* Ru3Sn7 (space group Im-3m): LAK a-axis lattice constant 9.556 Å [experiment: a = 9.35 Å (D8f)]
* FeSi2 (space group Cmce): r²SCAN0 V/N 12.3 Å^3/atom [experiment: volume 12.54 Å³/atom (diffraction)]